Simulation summary

DFT-r2SCAN predicts that CoAl7Si8O28 (P1) has a bulk elastic modulus of 142 GPa.
r²SCAN+rVV10 predicts that La2YO3 (P-3m1) has a bulk elastic modulus of 140 GPa.
an optimally tuned hybrid (PBE-based) predicts that elpasolite CLYC (Fm-3m) has a tuned fraction of short-range exact exchange of 46.6 % and a spread Ω of the Wannier function used in the optimal tuning of 1.74 Å².
Experimentally, CaMoO4 (I41/a) has a band gap of 3.79 eV (tetragonal scheelite, powder, UV-vis diffuse reflectance). DFT-HSE06 predicts that scheelite-type calcium molybdate (I41/a) has a calculated minimum direct band gap of 4.88 eV and a calculated band gap including spin-orbit coupling of 4.88 eV.
DFT-r2SCAN predicts that the (10-12) face of Lu4InN3 (P63/mmc) has a surface formation energy of 1.59 J m-2.
DFT-r2SCAN predicts that La3Rh4Ge4 (Immm) has a heat of formation of -0.99 eV/atom.
DFT-r2SCAN predicts that the (112) face of Y2Ru2Al (Immm) has an E_vac − E_F of 3.72 eV.
DFT-r2SCAN predicts that Cr5N6 (P63/mcm) has a shear elastic modulus of 186 GPa and a Young's modulus of elasticity of 449 GPa.
r²SCANh gives TiSn15S32 (R-3m) a calculated bandgap energy of 1.82 eV.
DFT-r2SCAN predicts that the (010) face of CaMg40Zn7N32 (Imm2) has a surface formation energy of 1.14 J m-2.
DFT-r2SCAN gives the (20-21) face of LaPdSn (P-62m) a surface formation energy of 1.03 J m-2.
DFT-HSE06 gives Cd16MnSi15N32 (P1) a calculated bandgap energy of 1.88 eV.
DFT-r2SCAN predicts that Ba2PrSbO6 (R-3) has a volume per atom of 16.0 A^3/atom.
DFT-r2SCAN gives Ti6PdGaN2 (Amm2) a net magnetization of 0.00 μ_B/atom.
DFT-HSE06 gives La2SbN (Cmce) a calculated minimum direct band gap of 0.17 eV.
When Ag2CdSnS4 (phase not stated) is measured, the formation enthalpy is -383.3 kJ/mol, or -0.4966 eV/atom (298 K). DFT-r2SCAN predicts that stannite Ag2CdSnS4 has a heat of formation of -0.45 eV/atom.